Computed values

optB88-vdW predicts that hcp Sn (space group P63/mmc) (remark: without LO-TO splitting) has a top zone-centre optical mode of 94 cm⁻¹. Measurements on Sn (beta-Sn, body-centred tetragonal, I41/amd) find a highest zone-centre phonon of 125.1 cm⁻¹ (300 K, Raman scattering).
SevenNet-l3i5+D3(BJ) (machine-learned potential) predicts that KLiTa₂O₆ (space group R3) (remark: without LO-TO splitting) has a top zone-centre optical mode of 926 cm⁻¹.
PBEsol+U predicts that rutile nickel fluoride (space group P4₂/mnm) ((001) biaxial strain, ε = +1.6%) (remark: without LO-TO splitting) has a top zone-centre optical mode of 516 cm⁻¹.
MACE-MPA-0+D3(BJ) (machine-learned potential) gives α-magnesium chloride ((0001) biaxial strain, ε = -1.2%) (remark: without LO-TO splitting) a top zone-centre optical mode of 335 cm⁻¹.
GGA-PBEsol predicts that SiSn (space group Fm3̄m) (remark: without LO-TO splitting) has a top zone-centre optical mode of 202 cm⁻¹.
EAM (force field) predicts that TiMoPt₄ (space group F4̄3m) (remark: without LO-TO splitting) has a top zone-centre optical mode of 219 cm⁻¹.
GGA-PBEsol predicts that rutile HfO2 (space group P42/mnm) (remark: without LO-TO splitting) has a top zone-centre optical mode of 799 cm⁻¹. Measurements on HfO2 (P21/c) find a highest zone-centre phonon of 773 cm⁻¹ (Raman scattering).
LDA predicts that MgBe₂N₂ (space group P3̄m1) (remark: without LO-TO splitting) has a top zone-centre optical mode of 810 cm⁻¹.
GGA-PBE predicts that YSc₃AlN₅ (space group R3m) (remark: without LO-TO splitting) has a top zone-centre optical mode of 653 cm⁻¹.
GGA-PBE gives La₂PtAlSn₂ (space group Imm2) (remark: without LO-TO splitting) a top zone-centre optical mode of 315 cm⁻¹.
GGA-PBEsol predicts that GaAlSb2 (space group R3m) (+2% biaxial strain in the (0001) plane, other dimensions held) (remark: without LO-TO splitting) has a top zone-centre optical mode of 306 cm⁻¹.
GGA-PBEsol predicts that ZrGe₂SiO₈ (space group Cmmm) ((001) biaxial strain, ε = +1.6%) (remark: without LO-TO splitting) has a top zone-centre optical mode of 810 cm⁻¹.
GFN1-xTB (tight binding) gives In₂GaN₃ (space group Pm) (remark: without LO-TO splitting) a top zone-centre optical mode of 464 cm⁻¹.
EAM (force field) predicts that CsCl-type iron monoaluminide (+1.6% biaxial strain parallel to (001), zero out-of-plane strain) (remark: without LO-TO splitting) has a top zone-centre optical mode of 245 cm⁻¹.
GGA-PBEsol predicts that tetragonal lead titanate (space group P4mm) (remark: without LO-TO splitting) has a top zone-centre optical mode of 653 cm⁻¹. In the lab, PbTiO3 (P4mm) shows a highest zone-centre phonon of 626.8 cm⁻¹ (tetragonal perovskite, ceramic, 300 K, unpolarised Raman).
PET-OMat-S (machine-learned potential) gives InGa3N3As (space group P3m1) (remark: without LO-TO splitting) a top zone-centre optical mode of 584 cm⁻¹.
GGA-PBEsol predicts that ScInO₃ (space group R3̄) (+1% biaxial strain parallel to (0001), zero out-of-plane strain) (remark: without LO-TO splitting) has a top zone-centre optical mode of 583 cm⁻¹.
GGA-PBEsol predicts that PdZnPb2O6 (space group R3) (remark: without LO-TO splitting) has a top zone-centre optical mode of 557 cm⁻¹.
MACE-MPA-0 (machine-learned potential) predicts that SrNbO2Se (space group P4/mmm) (remark: without LO-TO splitting) has a top zone-centre optical mode of 367 cm⁻¹.
MACE-MPA-0 (machine-learned potential) predicts that Pb3HfTi2O9 (space group Pmm2) (remark: without LO-TO splitting) has a top zone-centre optical mode of 719 cm⁻¹.
SevenNet-l3i5 (machine-learned potential) gives MgScCH (space group P4/mmm) (remark: without LO-TO splitting) a top zone-centre optical mode of 862 cm⁻¹.
PET-OMAD-S+D3(BJ) (machine-learned potential) gives W₂MoSi₆ (space group C222) (remark: without LO-TO splitting) a top zone-centre optical mode of 432 cm⁻¹.
GGA-PBEsol gives half-Heusler MgCuSb (remark: without LO-TO splitting) a top zone-centre optical mode of 217 cm⁻¹.
GGA-PBEsol gives InSc₂N₃ (space group Immm) (remark: without LO-TO splitting) a top zone-centre optical mode of 547 cm⁻¹.